{"formula": "CoNiGeSi", "sg": "P21, No. 4", "case": "(001)-plane biaxial strain: -0.8%", "xc": "DFT-PBE", "density of states within about 0.2 eV of the Fermi energy [states/eV per atom]": 0.453, "energy relative to the unstrained structure [meV per atom]": 1.042, "average in-plane normal stress (+ tensile, − compressive) [GPa]": -1.876}
{"formula": "In2AlP2As", "sg": "Imm2, No. 44", "xc": "DFT-PBE", "atomic volume [Å3/atom]": 25.5}
{"formula": "ZrPtSn", "sg": "F-43m, No. 216", "xc": "MS2", "atomic volume [Å3/atom]": 21.2}
{"formula": "Mg4GeSiO8", "sg": "P3m1, No. 156", "case": "uniaxial [0001] strain of +1.6%", "xc": "PET-MAD-S 1.6 (machine-learned potential)", "energy relative to the unstrained structure [meV per atom]": 2.607, "uniaxial stress σ (positive in tension) [GPa]": 4.919}
{"formula": "cubic perovskite lead hafnate", "case": "starting symmetry: Pmmm", "measured": "PbHfO3 (Pbam): volume = 14.10 Å³/atom (100 K, diffraction)", "xc": "DFT-PBE", "atomic volume [Å3/atom]": 14.3}
{"formula": "In2AlSb2As", "sg": "Imm2, No. 44", "xc": "DFT-PBEsol", "formation energy from the elements [eV atom⁻¹]": -0.13}
{"formula": "ordered Al0.25In0.75P", "sg": "P-43m, No. 215", "measured": "Al0.25In0.75P (alloy, P63mc): band gap = 2.05 eV (nanostructure, 300 K, cathodoluminescence)", "xc": "WC", "calculated VBM–CBM gap [eV]": 1.23}
{"formula": "hexagonal NiSe", "sg": "P63/mmc", "case": "at 5 GPa", "xc": "SCAN", "density of states within about 0.2 eV of the Fermi energy [states/eV per atom]": 0.596, "avg. Fermi velocity v_F [10⁵ m/s]": 4.317}
{"formula": "trigonal selenium", "sg": "P3221, No. 154", "measured": "hole mass = 1.4 m_e (trigonal, density-of-states)", "xc": "PBEsol+D3(BJ)", "reciprocal of the direction-averaged inverse hole effective mass [m_e]": 0.223}
{"formula": "InAlO3", "sg": "R3c, No. 161", "xc": "DFT-PBEsol", "reciprocal of the direction-averaged inverse hole effective mass [m_e]": 2.679}
{"formula": "TaW6", "sg": "Fmmm, No. 69", "case": "(010)-plane biaxial strain: +1%", "xc": "DFT-PBEsol", "density of states within about 0.2 eV of the Fermi energy [states/eV per atom]": 0.393}
{"formula": "YNbO4", "sg": "Cmmm", "measured": "YNbO4 (C2/c): volume = 12.36 Å³/atom (diffraction)", "xc": "DFT-PBE", "atomic volume [Å3/atom]": 13.5}
{"formula": "CdMg3O4", "case": "sheet", "xc": "HSE06@PBE", "remark": "doubtful", "E_vac − E_CBM [eV]": 2.87}
{"formula": "Ir2AgCuAl12", "sg": "P3m1, No. 156", "case": "at a pressure of 5 GPa", "xc": "DFT (r2SCAN)", "atomic volume [Å3/atom]": 15.4}
{"formula": "AgLiTaNbO6", "sg": "R3, No. 146", "xc": "SevenNet-l3i5 (machine-learned potential)", "minimum optical phonon frequency ω_min at the Γ point (imaginary modes negative) [1/cm]": 68.17}
{"formula": "lead monoxide (PbO)", "case": "2D form, in-plane uniaxial ε = -1.5%, ⊥ shortest lattice translation", "xc": "DFT-PBE", "energy relative to the unstrained structure [meV per atom]": -0.039, "uniaxial membrane stress (negative in compression) [N/m]": 0.014}